Simulation summary

Q: What does HSE06+D3(BJ) give for a neutral vacant Mo site (site 3 of 4) in Mo4SSe6Te [#6] (calculated in a cell of 24 atoms) (remark: doubtful: the cell, or its vacuum, may be too small for this result)?
A: The calculated ε(lowest unoccupied) − ε(highest occupied) is 0.000 eV.

Q: What does GGA-PBEsol give for the (010) face of CaPb2Te3 [#71] (12.8 Å slab)?
A: The electron affinity χ is 3.23 eV.

Task: estimate the HSE result for NbO2 [#14].
Answer: calculated band gap 1.20 eV
Measurements on NbO2 (I41/a) find a band gap of 0.88 eV.

Q: What does r²SCAN give for substitutional Ba on the Rb site in CsCl-type RbH (substitution level 1/16) (remark: doubtful: the moment doesn't fit the electron count, so bands are partly filled on this k-mesh)?
A: The total spin magnetic moment of the cell is 0.777 μB and the maximum site-projected spin moment is 0.045 μB.

Task: estimate the SCAN result for neutral interstitial F in Mg2CuAs2O8 [#2] (calculated in a cell of 26 atoms).
Answer: total spin magnetic moment of the cell 1 μB and maximum site-projected spin moment 0.702 μB

Q: What does HSE give for the (110) face of ordered W0.5Mo0.5Si [#99] (13.4 Å slab)?
A: The density of states within about 0.2 eV of the Fermi energy is 0.319 states/eV per atom.

Task: estimate the HISS result for Hg3STe2 [#36].
Answer: calculated direct gap E_g,dir 0.409 eV

Task: estimate the GGA-PBEsol result for the (010) face of YHOSe [#11] (11.8 Å slab).
Answer: calculated direct gap E_g,dir 2.496 eV

Task: estimate the rev-vdW-DF2 result for InGaS3 [#36].
Answer: median photon energy of the optical transitions 5.243 eV

Task: estimate the HSE06+SOC result for substitutional C on the O site in low cristobalite (SiO2) (dopant: C, 12.5%).
Answer: calculated largest energy gap near the Fermi level 3.794 eV, calculated ε(lowest unoccupied) − ε(highest occupied) 3.794 eV, total spin magnetic moment of the cell 2 μB, maximum site-projected spin moment 0.858 μB and highest atom-resolved orbital moment m_L in absolute value 0.000 μB
As measured, undoped SiO2 (phase not stated) has a band gap of 9.0 eV (300 K).

Q: What does GGA-PBEsol give for YPtZnAl2 [#107]?
A: The C33 is 160.6 GPa, the C44 is 43.87 GPa, the Voigt-Reuss-Hill Poisson ratio ν_VRH is 0.341, the longitudinal acoustic velocity (polycrystalline average) is 4.617 km/s, the S-wave velocity of the polycrystalline material is 2.271 km/s and the Θ_D (elastic) is 288.8 K.

Q: What does MACE-MPA-0+D3(BJ) (machine-learned potential) give for Hf substituting for In (site 1 of 2) in In2GaAl3P6 [P3m1] (1 in 6)?
A: The energy of substitution is -0.31 eV.

Task: estimate the LAK result for Cd3HgSSe3 [#38].
Answer: electron effective mass m* 0.09 m_0

Q: What does GW (G0W0@PBE) give for Tl substituting for K in RbKAlF5 [Pmmm] (1 in 4)?
A: The calculated largest energy gap near the Fermi level is 8.729 eV and the calculated ε(lowest unoccupied) − ε(highest occupied) is 8.729 eV.

Task: estimate the sX-LDA result for the (11-20) surface of RbScGeBr6 [P312] (3.5 Å film).
Answer: calculated direct gap E_g,dir 3.327 eV

Q: What does r²SCAN+D3(BJ)-ATM give for LaO3 [#63]?
A: The heat of formation is -2.32 eV/atom.

Task: estimate the vdW-DF-C09 result for neutral interstitial Li in CsMnCrF6 [#149] (27-atom supercell, elemental reference states) (remark: doubtful: it includes the strain energy of another functional's geometry).
Answer: energy of formation -1.33 eV

Q: What does GGA-PBEsol give for the (11-20) face of MgScS2 [#166] (7.2 Å slab)?
A: The WF is 3.14 eV.

Q: What does r²SCAN give for substitutional Ti on the vanadium site (site 1 of 2) in MgV2ZrO6 [#146] (substitution level 1/8)?
A: The unit-cell parameter a is 5.181 Å, the lattice parameter c is 13.90 Å, the mean distance between the dopant and its 6 nearest neighbours is 1.986 Å and the change in average atomic volume is 0.346 %.

Q: What does LAK give for the (11-20) face of HfTeH2 [#160] (5.3 Å slab)?
A: The calculated direct gap E_g,dir is 1.265 eV.

Q: What does PET-MAD-S 1.6 (machine-learned potential) give for Mg4La4Zn3CdIn4 [#215]?
A: The G_Hill is 16.40 GPa, the aggregate Young's modulus Y (VRH) is 44.88 GPa, the largest normal-mode wavenumber at the simulation cell's Brillouin-zone center is 196.6 cm-1, the enthalpy of mixing ΔH_mix from the F-43m end members MgLaZnIn and MgLaCdIn is 0.502 meV per atom, the Voigt-Reuss-Hill Poisson ratio ν_VRH is 0.369 and the longitudinal acoustic velocity (polycrystalline average) is 3.619 km/s.

Task: estimate the GGA-PBEsol result for Hf2CuIn [#139].
Answer: C33 171.4 GPa, C44 87.99 GPa, Voigt-Reuss-Hill Poisson ratio ν_VRH 0.292, longitudinal acoustic velocity (polycrystalline average) 4.094 km/s, S-wave velocity of the polycrystalline material 2.217 km/s and Θ_D (elastic) 278.8 K

Q: What does GGA-PBEsol give for SrLaNi10 [#47]?
A: The density of states within about 0.4 eV of the Fermi energy is 1.352 states/eV per atom, the spin polarization ratio near the Fermi energy is -31.15 % and the maximum site-projected spin moment is 0.425 μB.

Task: estimate the r²SCAN+D3(BJ) result for the (010) face of Bi3AsS3 [#11] (4.1 Å slab).
Answer: ionization potential 5.35 eV

Task: estimate the HSEsol result for substitutional Au on the Co site (site 2 of 2) in Co2Si [#62] (substitution level 1/16).
Answer: density of states within about 0.4 eV of the Fermi energy 0.260 states/eV per atom, spin polarization ratio near the Fermi energy -5.26 %, total spin magnetic moment of the cell 14.5 μB and maximum site-projected spin moment 1.583 μB

Q: What does HSE give for the (11-20) surface of OsTlO3 [R-3] (5.4 Å film)?
A: The calculated direct gap E_g,dir is 0.627 eV.

Q: What does rev-vdW-DF2 give for the (100) face of SrZn2Sn2 [#11] (9.4 Å slab)?
A: The WF is 3.88 eV.

Task: estimate the r²SCAN result for AlSb [#194].
Answer: volume per atom 23.4 Å^3/atom
Experiment gives AlSb (F-43m) a volume of 28.86 Å³/atom (diffraction).

Task: estimate the HISS result for substitutional Ni on the Mn site (site 1 of 2) in Mn2FeCoN4 [#82] (substitution level 1/8).
Answer: density of states within about 0.4 eV of the Fermi energy 0.306 states/eV per atom

Q: What does GGA-PBEsol give for La2CoRh3Pt6 [C2/m] (remark: not the ground state)?
A: The incompressibility is 192 GPa.

Q: What does GW (G0W0@r²SCAN) give for substitutional Zr on the Al site in monoclinic AlNbO4 [#12] (substitution level 1/6)?
A: The calculated largest energy gap near the Fermi level is 3.812 eV and the calculated ε(lowest unoccupied) − ε(highest occupied) is 1.136 eV.

Q: What does optB88-vdW give for Ta10Nb3 [#2]?
A: The density of states within about 0.4 eV of the Fermi energy is 1.359 states/eV per atom.